PET-OMAD-S (machine-learned potential) run on Ti4C3N (Pm-3m) finished: shear sound speed (polycrystalline) = 5.696 km/s, Debye temperature from elastic wave velocities = 881.0 K
DFT (PBE) run on HfWO4 (hafnium tungsten oxide) (P21), (001) facet, 15.6-Å-thick slab finished: computed energy band gap = 0.00 eV
DFT-LDA run on InP (indium phosphide), (110) facet, 8.4-Å-thick slab finished: computed smallest valence-to-conduction band gap at the same k-point = 1.073 eV; vs measured: bulk InP (zincblende, F-43m): band gap 1.42 eV
PBE+D3(BJ) run on BiSbTe3 (P1) finished: computed energy separation between the highest filled and lowest empty states = 0.071 eV
r2SCAN meta-GGA run on intermetallic TaV4Mo (F-43m) (remark: doubtful: the average over energy may be far from the value at the Fermi level itself, and can even change the other way) finished: DOS near EF (about ±0.4 eV) = 0.582 states/eV per atom
DFT (PBE) run on intermetallic InBi (P4/nmm), (100) facet, 7.5-Å-thick slab finished: vacuum work function = 3.98 eV
r2SCAN meta-GGA run on Sn3SeTe2 (P-3m1), As at the Se position (AsSe), 1-in-4 replacement finished: substitutional energy = 0.71 eV
PET-OMAD-S (machine-learned potential) run on intermetallic LaY (P63/mmc) finished: formation energy per atom = 0.09 eV per atom
DFT-LDA run on Cs2PdHgI6 (cesium palladium mercury iodide) (I4/mmm), neutral Hg vacancy (VHg), 40-site supercell, all Δμ = 0 relative to the elemental phases (remark: doubtful: it includes the strain energy of another functional's geometry) finished: ΔEf = 1.50 eV
r2SCAN meta-GGA run on Mg2ZnO3 (magnesium zinc oxide) (P-3m1), P at the O position (PO) (next to 6 Mg), 1-in-27 replacement finished: total spin magnetic moment of the cell = 1 μB, highest spin magnetic moment among all atomic sites = 0.350 μB
MACE-MPA-0 (machine-learned potential) run on EuS (Fm-3m) finished: formation energy per atom = -2.17 eV per atom; vs measured: formation enthalpy -443.5 kJ/mol (rock-salt, 298 K)
r2SCAN meta-GGA run on MgScAlO4 (magnesium scandium aluminum oxide) (R3m), +0.5% biaxial strain in the (0001) plane, indexed on the ordered cell finished: computed widest gap in the density of states around EF = 4.846 eV, computed energy separation between the highest filled and lowest empty states = 4.846 eV
DFT-LDA run on PrOCl (P4/nmm) finished: volume per atom = 17.1 Å³ per atom; vs measured: volume 18.63 Å³/atom (diffraction)
r²SCAN+rVV10 run on Sb2S3 (Pnma), 2D slab, 3-layer finished: ionisation energy = 5.55 eV
DFT (PBE) run on InCu7O4 (indium copper oxide) (P2/m), neutral O vacancy (VO) (3-fold site), 24-site supercell, all Δμ = 0 relative to the elemental phases finished: ΔEf = 2.35 eV
DFT (PBEsol) run on intermetallic Au5CuSn6 (C2/m), (100) facet, 19.8-Å-thick slab finished: DOS near EF (about ±0.2 eV) = 0.399 states/eV per atom
DFT-LDA run on AlTaO4 (aluminum tantalum oxide) (C2/m), (100) facet, 11.6-Å-thick slab (remark: doubtful: it includes the strain energy of another functional's geometry) finished: γ_surf = 1.78 J m-2
DFT (PBE) run on W2MoSi6 (C2/m), (100) surface, 17.8 Å film finished: average distance from each atom to its closest neighbor = 2.546 Å, vertical distance between the film's topmost and bottommost nuclei = 17.32 Å, shortest nearest-neighbor distance = 2.360 Å
DFT (PBEsol) run on Sc5InN6 (scandium indium nitride) (C2/m) finished: lowest zone-center optical phonon frequency (negative if imaginary) = 126.6 cm-1
DFT (PBEsol) run on Y2Sc2Si3 (yttrium scandium silicide) (P-6m2), (11-20) facet, 7.1-Å-thick slab finished: average distance from each atom to its closest neighbor = 2.638 Å, vertical distance between the film's topmost and bottommost nuclei = 5.304 Å, shortest nearest-neighbor distance = 2.482 Å
DFT-LDA run on SrHfBi4Sb2 (P-4m2) (remark: doubtful: the cell and its end members may not have kept one structure) finished: alloy formation enthalpy from the P4/mmm parent compounds SrHfBi6 and SrHfSb6 = -7.292 meV per atom
DFT (PBEsol) run on tetragonal WSi2, (001) facet, 11.7-Å-thick slab finished: vacuum work function = 4.52 eV; vs measured: WSi2 (I4/mmm): work function 4.62 eV
SCAN run on NaAg3Li4S4 (sodium silver lithium sulfide) (P-43m) (remark: doubtful: it includes the strain energy of another functional's geometry) finished: alloy formation enthalpy from the F-43m parent compounds NaLiS and AgLiS = 2.858 meV per atom
DFT-LDA run on Mo4Se3Te5 (Pm), P substituting for Te (site 2 of 5), 20% P finished: DOS near EF (about ±0.4 eV) = 0.347 states/eV per atom